DFT results

MgO$_3$Si ilmenite / DFT-HSE06 (remark: without LO-TO splitting) / highest phonon wavenumber at q = 0 (without LO–TO splitting) 804 cm⁻¹; vs measured: highest zone-centre phonon = 802 cm⁻¹ (powder, 293 K, Raman spectroscopy)